{"formula": "Au", "sg": "Fm-3m", "xc": "EAM (force field)", "bulk modulus B [GPa]": 167, "measured": "bulk modulus 173.2 GPa (fcc, 293 K)"}
{"formula": "Bi3SbSe6", "case": "two-dimensional crystal", "xc": "PBE+D3(BJ)", "remark": "doubtful", "electron affinity [eV]": 4.89}
{"formula": "Nb4AsP3", "sg": "Pmm2", "case": "+1.5% uniaxial strain along [010]", "xc": "SevenNet-l3i5 (machine-learned potential)", "mean atomic volume [Å3/atom]": 16.7}
{"formula": "ordered Sn0.5Ge0.5", "sg": "P63mc", "xc": "GFN1-xTB (tight binding)", "bulk modulus B [GPa]": 65}
{"formula": "t-HfO2", "case": "-2% isotropic strain within the (001) plane", "xc": "HSE06@PBE", "computed band gap E_g [eV]": 6.42, "measured": "unstrained HfO2 (monoclinic, P21/c): band gap 5.7 eV"}
{"formula": "Al2ScLaO6", "sg": "P4/mmm", "xc": "PET-MAD-S 1.6 (machine-learned potential)", "mean atomic volume [Å3/atom]": 10.2}
{"formula": "Ni2CoMn", "sg": "Pmmm", "case": "+0.5% isotropic strain within the (010) plane", "xc": "PET-OMat-S (machine-learned potential)", "mean atomic volume [Å3/atom]": 11.4}
{"formula": "L12 LaPb3", "sg": "Pm-3m", "case": "+1% biaxial strain in the (001) plane", "xc": "PBEsol", "mean atomic volume [Å3/atom]": 29.2, "measured": "unstrained LaPb3 (Pm-3m): volume 29.52 Å³/atom (diffraction)"}